First-principles data

compound, symmetry, functional, average volume per atom [Å³/atom], experiment
MgBeSi2As4, I-4, DFT (r2SCAN), 21.1, -
Mo4Ta3Ti2, P-3m1, DFT (r2SCAN), 16.5, -
Sc4Ni2In5, Pbam, DFT (r2SCAN), 20.2, -
Zn4Cd11MgSe16, I-42m, r2SCAN+rVV10, 26.6, -
CuSbF6, Fm-3m, hybrid DFT (HSE06), 17.6, -
wolframite TaInO4, P2/c, DFT (r2SCAN), 12.1, volume = 11.98 Å³/atom (diffraction)
LaRbSe2, R-3m, r2SCAN+rVV10, 33.7, "volume = 33.60 Å³/atom (153 K, diffraction)"
Al3Fe2Si, P4mm, DFT (r2SCAN), 12.2, -
Zn16Cu7Hf6, Fm-3m, r2SCAN+rVV10, 14.4, -
antiperovskite ZnCu3N, -, DFT (r2SCAN), 11.8, -
Al4Tm3, Immm, DFT (r2SCAN), 21.8, -
V3GdO9, C2/c, r2SCAN+rVV10, 18.2, -